Q: What does HSE06 hybrid DFT give for Ag2CO3 (space group P21/m)?
A: The computed widest gap near the Fermi level is 1.936 eV and the computed gap between filled and empty levels is 1.936 eV.
In experiments on it, the band gap is 2.36 eV (monoclinic, powder, UV-vis diffuse reflectance).

Q: What does HSE06 hybrid DFT give for orthorhombic ZrTiGe2O8(100) surface (space group Cmm2) (9.6 Å slab)?
A: The surface energy is 1.0 J/m2.

Q: What does r2SCAN meta-GGA give for hexagonal Ca2Mg3Zn (space group P6_3/mmc)?
A: The density of states within about 0.4 eV of the Fermi level is 0.540 states/eV per atom.

Q: What does r2SCAN meta-GGA give for BaNiGe (space group Cmce)?
A: The volume is 25 Å³/atom.
As measured, BaNiGe (Pnma) has a volume of 25.03 Å³/atom (293 K, diffraction).

Task: estimate the HSE06 hybrid DFT result for Mo_Zr in monoclinic ZrTiSe4 (space group P2/m) (site fraction 1/4).
Answer: density of states within about 0.4 eV of the Fermi level 0.157 states/eV per atom, spin polarisation near the Fermi level 47.78 %, net spin moment of the cell 2.237 μB and largest spin moment on one atom 1.800 μB

Task: estimate the DD-RSH-CAM result for neutral Va_Al in tetragonal MgAl2GeN4 (space group I-42m) (40-site supercell) (remark: doubtful).
Answer: computed widest gap near the Fermi level 1.840 eV

Task: estimate the DFT (PBEsol) result for rhombohedral Zr2TiVN4(11-20) surface (space group R3m) (7.7 Å slab).
Answer: surface energy 2.6 J/m2

Q: What does HSE03 give for a (10-10) film of MgLaCu2 (about 8 Å thick, with Co for the outermost Cu) (remark: doubtful)?
A: The work function is 3.0 eV.

Q: What does revM06 give for Cs4RbCuSb2 (space group R-3m)?
A: The computed band gap is 2.3 eV.

Task: estimate the HSEsol result for a neutral Ca vacancy (site 3 of 3) in BaCa6Mg2 (space group P4/mmm) (36-atom cell).
Answer: density of states within about 0.4 eV of the Fermi level 0.944 states/eV per atom

Task: estimate the PET-OMAD-S (machine-learned potential) result for tetragonal Cu2STe (space group I-42d).
Answer: shear modulus (Hill average) 6.02 GPa, Young's modulus (Hill average) 17.61 GPa, elastic constant C11 80.28 GPa, elastic constant C12 75.97 GPa, elastic constant C13 72.87 GPa and elastic constant C33 80.93 GPa

Q: What does DFT (PBEsol) give for monoclinic RuRhCo3 (space group Cm)?
A: The density of states within about 0.4 eV of the Fermi level is 1.458 states/eV per atom, the spin polarisation near the Fermi level is -11.12 % and the largest spin moment on one atom is 1.041 μB.

Task: estimate the TASK result for monoclinic BaSrIn4O8 (space group Pm).
Answer: computed band gap 3.8 eV

Q: What does r²SCAN+D3(BJ)-ATM give for Sn substituting for Ge in thortveitite-type Sc2Ge2O7 (space group C2/m) (1 in 6)?
A: The substitution energy is 1.0 eV.

Q: What does r2SCAN meta-GGA give for orthorhombic MoPd2(110) surface (space group Cmcm) (8.3 Å slab)?
A: The mean distance to the nearest neighbour is 2.592 Å, the distance between the film's outermost nuclei is 6.989 Å and the shortest distance between two atoms is 2.513 Å.

Task: estimate the r²SCAN+SOC result for Ga_Ge (4-fold site) in orthorhombic Ba2AuIn4Ge3 (space group C222) (site fraction 1/9) (remark: doubtful: it includes the strain energy of another functional's geometry).
Answer: substitution energy -0.2 eV